Computed values

| Formula | Symmetry | Case | Theory | Remark | Result | experiment |
|---|---|---|---|---|---|---|
| half-Heusler TiIrAs | F-43m | (110) surface, 10.4 Å film | r2SCAN+SOC | - | specific surface energy 1.90 J/m² | - |
| cubic lanthanum chromium chloride LaCrCl6 | Fm-3m | - | DFT-PBEsol | - | atomic volume 32.2 Å³/atom | - |
| trigonal CoPdAu2In intermetallic | P3m1 | Co_Au[0] (8-fold site), supercell of 30 atoms | DFT-r2SCAN | - | DOS near E_F (about ±0.4 eV) 0.478 states/eV per atom; spin polarisation in the vicinity of the Fermi level -2.84 %; cell spin magnetic moment 2.102 μB; largest local magnetic moment (spin contribution) 2.144 μB | - |
| tetragonal CuGa5 intermetallic | I4/mcm | Vac_Ga[0] (10-fold site), 24-atom host supercell, Cu-rich regime | WC | doubtful: it includes the strain energy of another functional's geometry | energy of formation 0.01 eV | - |
| ruthenium nickel silicide RuNiSi | - | slab cut parallel to the (001) plane, roughly 10 angstroms thick, using the ordered phase's crystallographic axes | HISS | - | vacuum work function 4.79 eV | - |
| orthorhombic indium gallium arsenide In2GaAs3 | Cmc21 | - | DFT-HSE06 | - | atomic volume 26.6 Å³/atom | - |
| tetragonal Ta4WMn5 intermetallic | P4/mmm | - | DFT-r2SCAN | - | a-axis length 3.031 Å; unit-cell edge length c 15.16 Å; crystal density 14.09 g/cm³; mean nearest-neighbour distance 2.612 Å; shortest interatomic distance 2.592 Å | - |
| Nb3S4 | P63/m | Te substituting for S (6-fold site), 1 in 16 | r2SCAN+D3(BJ)-ATM | - | DOS near E_F (about ±0.4 eV) 0.413 states/eV per atom | - |
| TaCoNi2 | I-4m2 | (100) surface, 3.6 Å film | MS-PBEl | - | DOS near E_F (about ±0.2 eV) 1.280 states/eV per atom | - |
| ilmenite NiTiO3 | R-3 | Bi substituting for Ti, 1 in 8 | DFT-r2SCAN | not the ground state | calculated occupied-unoccupied gap 0.345 eV | - |
| CuGa2AsSe2 | Cmc21 | (010) surface, 10.3 Å film | SOGGA | - | E_vac − E_VBM 4.86 eV | - |
| monoclinic tin oxide Sn3O4 | P21/c | Zr_Sn (6-fold site), 8.33% Zr-doped | r2SCAN-L | - | calculated widest band gap in the vicinity of the Fermi level 2.099 eV; calculated occupied-unoccupied gap 2.099 eV | Sn3O4 (P21/c): band gap 2.61 eV (nanostructure, diffuse reflectance) |